Benchmark for Sc(NH3)Br3 (P-1)

Volume: calculated: r2SCAN+rVV10 19.08 Å³/atom | experiment: 19.62 Å³/atom (293 K, diffraction)